formula; space group; system; functional; remark; result; measured
lithium manganese iron oxide Li2MnFeO4; P2, no. 3; -0.75% [010] uniaxial strain; PET-OMat-S (machine-learned potential); -; volume per atom 9.4 Å³ per atom; -
Hf2ZrTiSi4; Pm; -; TPSS; -; DOS near E_F (about ±0.2 eV) 0.259 states/eV per atom; -
intermetallic Ta4Co7Ni; C2/m, no. 12; -; DFT (PBEsol); -; "ρ 13.54 g/cm³; mean nearest-neighbour (NN) spacing 2.474 Å; lattice parameter along the a axis 8.112 Å; unit cell dimension b 4.705 Å; unit-cell parameter c 8.152 Å; angle β between the conventional lattice vectors a and c 109.6 deg"; -
copper zirconium tungsten oxide Cu2ZrWO6; R-3, no. 148; -; DFT (PBE); -; formation energy -1.90 eV atom⁻¹; -
intermetallic Ti2Ag; I4/mmm, no. 139; external pressure of 3 GPa; DFT (PBEsol); -; "lattice parameter along the a axis 2.864 Å; unit-cell parameter c 11.83 Å; ρ 6.971 g/cm³; mean nearest-neighbour (NN) spacing 2.787 Å; shortest bond length from Ti to its first coordination sphere 2.749 Å; longest center-to-vertex distance in the Ti coordination polyhedron 2.865 Å"; Ti2Ag (MoSi2 type (C11b), I4/mmm) at ambient pressure: a = 2.95 Å
ordered NbAs0.25P0.75; C2, no. 5; biaxial ε_∥ = +0.8%, (001) plane; revTPSS; -; theoretical E_gap 0.00 eV; -
PdSe2; -; sheet; DFT (PBEsol); -; ionization potential (IP) 5.44 eV; -
PbSiAs2; R3m, no. 160; -; r2SCAN+rVV10; -; formation energy 0.05 eV atom⁻¹; -
GaAl2BN4; Pmm2, no. 25; external pressure of 8 GPa; DFT (LDA); -; theoretical E_gap 1.82 eV; -
cobalt rhodium nickel phosphide Co2RhNiP2; P-62m, no. 189; -; DFT (r2SCAN); -; maximum site-projected spin moment 0.922 μB; -
intermetallic Au3Sn; P-6m2, no. 187; external pressure of 10 GPa; AM05; -; volume per atom 17.8 Å³ per atom; -
GeSi4C5; P3m1; -; DFT (PBE); -; volume per atom 10.8 Å³ per atom; -
ZrO2; P42/nmc; +1.2% uniaxial strain along [110]; hybrid DFT (HSE06); -; theoretical E_gap 5.62 eV; unstrained ZrO2 (tetragonal, P42/nmc): band gap = 5.78 eV (direct)
CaV2Si2O8; P-3c1, no. 165; -; PBE+U; -; magnetic moment 0.31 Bohr magnetons per atom; -
ScGe2TaO6; Fm-3m; -; mBJ; -; theoretical direct band gap 2.811 eV; -
AlB2P3; Cmcm, no. 63; external pressure of 1 GPa; DFT (LDA); -; volume per atom 16.6 Å³ per atom; -
ordered Ge0.25Si0.75; P3m1, no. 156; -; GFN1-xTB (tight binding); without LO-TO splitting; highest phonon wavenumber at q = 0 (without LO–TO splitting) 445 cm^-1; Ge0.25Si0.75 (diamond-type random alloy, Fd-3m): highest zone-centre phonon = 502 cm⁻¹ (film, 300 K, Raman scattering)
GePbCSn; R3m; -; DFT (LDA); -; incompressibility 70 GPa; -
ordered Hf0.25Ti0.75O2; Cm, no. 8; -1.5% (100) biaxial strain, out-of-plane dimension fixed; DFT (PBE); -; "mean nearest-neighbour (NN) spacing 1.868 Å; shortest bond length from Hf to its first coordination sphere 1.932 Å; longest center-to-vertex distance in the Hf coordination polyhedron 2.319 Å"; -
ordered In0.5Ga0.5AlO3; R3, no. 146; biaxial ε_∥ = +0.8%, (0001) plane; DFT (PBE); -; electron band mass 0.29 m_e; -
calcium cobalt oxide CaCoO2; P4/mmm, no. 123; +1.6% [100] uniaxial strain; DFT (LDA); -; "total DOS at the Fermi energy 0.822 states/eV per atom; average Fermi velocity 2.739 10⁵ m/s; spin polarization P close to the Fermi level -74.25 %; maximum site-projected spin moment 1.674 μB"; -
scandium aluminum indium nitride Sc3Al2InN6; C2/m, no. 12; biaxial ε_∥ = -1.5%, (001) plane; PBE0; -; theoretical E_gap 2.63 eV; -
GeSb2S4; -; two-dimensional (2D) nanosheet, uniaxially strained in-plane by -1.2%, normal to a shortest lattice vector; rev-vdW-DF2; -; "E_strain 0.818 meV per atom; 2D uniaxial stress σ (positive in tension) -1.104 N/m"; -
AlP2N3; C2/m, no. 12; -; rev-vdW-DF2; -; DOS near E_F (about ±0.4 eV) 0.154 states/eV per atom; -
Ru2PtNiGe4; Pm; +1.6% biaxial strain in the (001) plane; DFT (PBE); -; volume per atom 15.4 Å³ per atom; -
zinc chromium nickel oxide Zn2CrNi3O8; R-3m, no. 166; -; PBE+U; -; maximum site-projected spin moment 2.710 μB; -
NbC; F-43m; at 10 GPa; DFT (PBE); -; volume per atom 13.5 Å³ per atom; NbC (Fm-3m) at ambient pressure: volume = 11.16 Å³/atom (diffraction)
strontium hafnium iodide SrHfI2; P-3m1, no. 164; -; PET-MAD-S 1.6 (machine-learned potential); -; volume per atom 29.6 Å³ per atom; -
titanium vanadium carbide TiVC2; R-3m, no. 166; -; LDA (VWN); -; "DOS near E_F (about ±0.2 eV) 0.422 states/eV per atom; average Fermi velocity 4.028 10⁵ m/s"; -
rhombohedral barium metatitanate; -; -; DFT (PBE); -; low-frequency dielectric constant 31.5; static permittivity = 500 (trigonal perovskite, 173 to 203 K, approximate, below 100 MHz)
tantalum niobium tungsten carbide Ta2NbW2C5; R-3m, no. 166; -; DFT (PBEsol); -; formation energy -0.32 eV atom⁻¹; -
HfGeTi2O8; P2, no. 3; biaxial ε_∥ = +2.4%, (001) plane; DFT (PBEsol); -; volume per atom 12.0 Å³ per atom; -